Computed values

Calculations on rhombohedral HfWMoC2 (space group R3m, No. 160) with DFT (LDA) yield a density of states within about 0.2 eV of the Fermi energy of 0.669 states/eV per atom.
With DFT (LDA), we obtain for TiTaC (space group P3m1) (on the lattice of TiWC) a density of states within about 0.2 eV of the Fermi energy of 0.856 states/eV per atom and a mean carrier speed at the Fermi energy of 2.964 10⁵ m/s.
With PBEsol+SOC, we obtain for metallic silver (Ag) (-1.5% biaxial strain in the (001) plane) a density of states within about 0.2 eV of the Fermi energy of 0.268 states/eV per atom and a mean carrier speed at the Fermi energy of 14.15 10⁵ m/s.
With revPBE, we obtain for antifluorite dimagnesium stannide (space group Fm-3m, No. 225) (remark: doubtful) a density of states within about 0.2 eV of the Fermi energy of 0.077 states/eV per atom.
With DFT-PBE, we obtain for AlB2-type NbB2 (space group P6/mmm) a density of states within about 0.2 eV of the Fermi energy of 0.351 states/eV per atom and a mean carrier speed at the Fermi energy of 8.055 10⁵ m/s.
Calculations on B2 AgCd (at 6 GPa) with DFT-PBEsol yield a density of states within about 0.2 eV of the Fermi energy of 0.240 states/eV per atom, a mean carrier speed at the Fermi energy of 14.81 10⁵ m/s, a directionally averaged bare plasma frequency of 9.437 eV and a direction-averaged ρλ of 8.623 10⁻¹⁶ Ω m².
With LDA (VWN), we obtain for A15 trivanadium silicide (space group Pm-3n, No. 223) a density of states within about 0.2 eV of the Fermi energy of 1.531 states/eV per atom.
Calculations on trigonal Pt2Ge3 (space group P-3m1, No. 164) with DFT (LDA) yield a density of states within about 0.2 eV of the Fermi energy of 0.472 states/eV per atom.
With DFT-PBEsol, we obtain for hcp osmium a density of states within about 0.2 eV of the Fermi energy of 0.575 states/eV per atom, a mean carrier speed at the Fermi energy of 7.955 10⁵ m/s, a G_Hill of 280.1 GPa, an isotropic Young's modulus in the Voigt–Reuss–Hill (VRH) scheme of 694.4 GPa, a single-crystal elastic constant C11 of 802.8 GPa and a single-crystal elastic constant C12 of 251.6 GPa. As measured, Os (P63/mmc) has a shear modulus of 275.2 GPa (single crystal, Hill average of measured single-crystal constants), a Young's modulus of 675.2 GPa (single crystal, Hill average of measured single-crystal constants), a C11 of 749.5 GPa (single crystal, 300 K) and a C12 of 229.9 GPa (single crystal, 300 K).
Calculations on antiperovskite Sc3BIn (space group Pm-3m, No. 221) with DFT-PBEsol yield a density of states within about 0.2 eV of the Fermi energy of 1.092 states/eV per atom, a G_Hill of 57.07 GPa, an isotropic Young's modulus in the Voigt–Reuss–Hill (VRH) scheme of 139.1 GPa, a single-crystal elastic constant C11 of 168.3 GPa, a single-crystal elastic constant C12 of 39.61 GPa and a single-crystal elastic constant C44 of 52.69 GPa.
With DFT-PBEsol, we obtain for Cu3Au-type Pt3Sn a density of states within about 0.2 eV of the Fermi energy of 0.296 states/eV per atom, a mean carrier speed at the Fermi energy of 3.161 10⁵ m/s, a G_Hill of 69.58 GPa, an isotropic Young's modulus in the Voigt–Reuss–Hill (VRH) scheme of 189.8 GPa, a single-crystal elastic constant C11 of 308.0 GPa and a single-crystal elastic constant C12 of 193.9 GPa.
Calculations on tetragonal TiRuAgAl (space group I-4m2, No. 119) with DFT-PBE yield a density of states within about 0.2 eV of the Fermi energy of 0.694 states/eV per atom and a mean carrier speed at the Fermi energy of 3.325 10⁵ m/s.
With rev-vdW-DF2, we obtain for Heusler ScPd2Sn a density of states within about 0.2 eV of the Fermi energy of 0.511 states/eV per atom and a mean carrier speed at the Fermi energy of 4.848 10⁵ m/s.
Calculations on cubic perovskite CaNiH3 with DFT-PBE yield a density of states within about 0.2 eV of the Fermi energy of 0.173 states/eV per atom.
With DFT-PBEsol, we obtain for cubic Laves phase LuAl2 a density of states within about 0.2 eV of the Fermi energy of 0.595 states/eV per atom, a G_Hill of 68.27 GPa, an isotropic Young's modulus in the Voigt–Reuss–Hill (VRH) scheme of 163.0 GPa, a single-crystal elastic constant C11 of 189.5 GPa, a single-crystal elastic constant C12 of 38.22 GPa and a single-crystal elastic constant C44 of 63.76 GPa.
Calculations on tetragonal CaRh2P2 (space group I4/mmm, No. 139) with DFT-r2SCAN yield a density of states within about 0.2 eV of the Fermi energy of 0.551 states/eV per atom, a directionally averaged bare plasma frequency of 2.966 eV, an unscreened plasma energy in the basal plane of 2.385 eV, a c-axis unscreened plasma energy of 3.876 eV, a direction-averaged ρλ of 21.37 10⁻¹⁶ Ω m² and a ρλ figure of merit for basal-plane transport of 30.75 10⁻¹⁶ Ω m².
Calculations on YGa2 (space group P6/mmm) (-0.75% biaxial strain in the (11-20) plane) with optB86b-vdW (remark: doubtful: the average over energy may be far from the value at the Fermi level itself, and can even change the other way) yield a density of states within about 0.2 eV of the Fermi energy of 0.413 states/eV per atom.
With DFT-PBE, we obtain for hexagonal molybdenum monophosphide (MoP) (space group P-6m2, No. 187) (-1.5% uniaxial strain along [11-20], other dimensions held) a density of states within about 0.2 eV of the Fermi energy of 0.390 states/eV per atom, a mean carrier speed at the Fermi energy of 6.211 10⁵ m/s, a directionally averaged bare plasma frequency of 5.476 eV, a direction-averaged ρλ of 11.21 10⁻¹⁶ Ω m², an E_strain of 3.584 meV per atom and a tension-positive uniaxial stress of -5.337 GPa.
With DFT-PBEsol, we obtain for tetragonal TiTaAl2 (space group P4/mmm, No. 123) a density of states within about 0.2 eV of the Fermi energy of 0.666 states/eV per atom, a mean carrier speed at the Fermi energy of 4.103 10⁵ m/s, a G_Hill of 73.43 GPa, an isotropic Young's modulus in the Voigt–Reuss–Hill (VRH) scheme of 187.9 GPa, a single-crystal elastic constant C11 of 287.4 GPa and a single-crystal elastic constant C12 of 52.40 GPa.
With DFT-r2SCAN, we obtain for cubic Ir3Si (space group Pm-3m, No. 221) a density of states within about 0.2 eV of the Fermi energy of 0.940 states/eV per atom, a mean carrier speed at the Fermi energy of 2.871 10⁵ m/s, a directionally averaged bare plasma frequency of 4.949 eV and a direction-averaged ρλ of 8.574 10⁻¹⁶ Ω m².
Calculations on iridium (Ir) (-3% biaxial strain in the (001) plane) with DFT-PBEsol yield a density of states within about 0.2 eV of the Fermi energy of 0.859 states/eV per atom, a mean carrier speed at the Fermi energy of 8.352 10⁵ m/s, a directionally averaged bare plasma frequency of 11.16 eV, an unscreened plasma energy in the basal plane of 11.01 eV, a c-axis unscreened plasma energy of 11.45 eV and a direction-averaged ρλ of 3.558 10⁻¹⁶ Ω m². Measurements on Ir (Fm-3m) find a product of resistivity and mean free path of 3.8 10⁻¹⁶ Ω m² (film, 295 K, by Fuchs' model, Fuchs-Sondheimer fit of resistivity against thickness).
With DFT-PBE, we obtain for hexagonal ZrPt3 (space group P63/mmc, No. 194) (remark: doubtful) a density of states within about 0.2 eV of the Fermi energy of 0.205 states/eV per atom.
With PW91, we obtain for tetragonal TiCoAg2 (space group P4mm, No. 99) (on the lattice of TiCoCu2) a density of states within about 0.2 eV of the Fermi energy of 0.503 states/eV per atom and a mean carrier speed at the Fermi energy of 3.441 10⁵ m/s.
Calculations on trigonal AgCuAl (space group P3m1, No. 156) with DFT-PBE yield a density of states within about 0.2 eV of the Fermi energy of 0.329 states/eV per atom and a mean carrier speed at the Fermi energy of 8.844 10⁵ m/s.